Simulation summary

crystal, symmetry, system, observed, method, remark, result
Nb4SiGe3Se4, "I-42m, No. 121", -, -, rVV10, -, bulk modulus K 59 GPa
Li3BiSe3S, "Cm, No. 8", -, -, DFT-PBEsol, -, isotropic aggregate VS 1.312 km/s; elastic-constant Debye temperature TD 152.0 K
Ca2RhAgN, "P4/mmm, No. 123", -, -, SG4, -, formation energy from the elements -0.51 eV per atom
Zr2SnS5Se, "P3m1, No. 156", -, -, r2SCAN+D3(BJ), -, cell parameter a 3.687 Å; unit-cell parameter c 17.77 Å; density ρ 4.291 g/cc; ⟨dNN⟩ 2.580 Å; minimum first-shell distance around Se 2.683 Å; d_max from Se to its first coordination shell 2.683 Å
HfNbC2, R3m, on the lattice of TiNbC2, -, MS2, -, computed energy gap 0.00 eV
RuPSe, "P21/c, No. 14", -, -, MN12-SX, -, computed minimum direct band gap 1.613 eV
ordered AlAs0.75Sb0.25, "P3m1, No. 156", -, -, DFT-PBEsol, -, volume 24.3 Å³/atom
HfAuCu4, "F-43m, No. 216", "+2% biaxial strain parallel to (001), zero out-of-plane strain", -, optB88-vdW, -, density of states within about 0.2 eV of the Fermi energy 0.507 states/eV per atom
Mg2SiSe4, I-42m, -, -, PET-OMat-S (machine-learned potential), without LO-TO splitting, highest Γ-point phonon frequency 417 1/cm
fluorite-type cobalt disilicide, "Fm-3m, No. 225", sheared by +2.25% between the [110] and [001] axes, -, HLE17, -, density of states within about 0.2 eV of the Fermi energy 0.342 states/eV per atom; average Fermi velocity 7.636 10⁵ m/s
PtCo2Cu3, "P-6m2, No. 187", -, -, MACE-MPA-0 (machine-learned potential), without LO-TO splitting, highest Γ-point phonon frequency 235 1/cm
PbCaO2, "Pnma, No. 62", pressurized to 8 GPa, -, DFT (r2SCAN), -, low-frequency dielectric constant 15.3
AgZrTa, Cmme, -, -, PET-OMAD-S (machine-learned potential), -, bulk modulus K 119 GPa
MgRh2NiC, P4/mmm, "-2.4% biaxial strain in the (110) plane, other dimensions held", -, OFR2, -, density of states within about 0.2 eV of the Fermi energy 0.257 states/eV per atom; total energy per atom referenced to zero strain 22.73 meV per atom; average in-plane stress (tensile positive) -12.86 GPa
Pb3GeS4, "Amm2, No. 38", -, -, DFT (r2SCAN), -, volume 25.0 Å³/atom
ZrVN, P3m1, -, -, hybrid DFT (HSE06), -, volume 13.0 Å³/atom
Ag2HgSnS3Se, "Cm, No. 8", -, -, LDA+SOC, doubtful: it includes the strain energy of another functional's geometry, formation energy from the elements -0.24 eV per atom
LuAuOS, "Cmme, No. 67", -, -, DFT (r2SCAN), -, computed energy gap 0.58 eV
Ta2Pd, "P4/nmm, No. 129", -, -, DFT (r2SCAN), without LO-TO splitting, highest Γ-point phonon frequency 191 1/cm
NbRh, P2/m, at 6 GPa, -, DFT-PBEsol, -, frequency of the lowest Γ-point optical mode (negative values denote imaginary frequencies) 87.25 1/cm
half-Heusler ZrIrSb, -, biaxially strained by -1.2% in the (001) plane, unstrained ZrIrSb (F-43m): optical gap 1.9 eV (diffuse reflectance), hybrid DFT (HSE06), -, computed energy gap 2.06 eV
cuprous sulfide (Cu2S), "P43212, No. 96", -, -, DFT-PBEsol, without LO-TO splitting, highest Γ-point phonon frequency 341 1/cm
Zn5Se2Te3, R3m, -, -, PET-OMAD-S+D3(BJ) (machine-learned potential), -, volume 24.8 Å³/atom
CdZn2Te3, Cmc21, -, -, DFT-PBEsol, -, CBM effective mass 0.08 m_0
Pd4CuSi3, "P4/mmm, No. 123", -, -, PET-MAD-S 1.6 (machine-learned potential), -, frequency of the lowest Γ-point optical mode (negative values denote imaginary frequencies) 23.90 1/cm
TiPt3In2, "P4/mmm, No. 123", -, -, MACE-MPA-0 (machine-learned potential), doubtful: it relaxed to a cell whose proportions differ from the given one's by over 8%, formation energy from the elements -0.60 eV per atom
strontium dioxide (SrO2), "Pa-3, No. 205", -, "SrO2 (I4/mmm): highest zone-centre phonon 865 cm⁻¹ (powder, Raman)", DFT-PBEsol, without LO-TO splitting, highest Γ-point phonon frequency 890 1/cm
calcite calcium carbonate, -, "+2.25% biaxial strain parallel to (10-10), zero out-of-plane strain", -, rSCAN, -, computed energy gap 5.59 eV
Ag5BiF8, "C2/m, No. 12", keeping the Ag5InF8 lattice, -, M06-SX, -, computed minimum direct band gap 3.588 eV
ReCoB2, "Amm2, No. 38", -, -, DFT-PBEsol, without LO-TO splitting, highest Γ-point phonon frequency 748 1/cm
MgInBr2Cl, "P4/mmm, No. 123", -, -, GAM, -, volume 30.0 Å³/atom
Co2HfSi2, "I4/mmm, No. 139", biaxially strained by -0.75% in the (100) plane, -, DFT (r2SCAN), -, volume 12.9 Å³/atom